DFT results

* wurtzite GaN in P63mc, (10-10) surface, 8.4 Å film: DFT-LDA electron affinity χ 4.55 eV [experiment: electron affinity = 4.06 eV ((10-10) face, scanning tunnelling spectroscopy in vacuum)]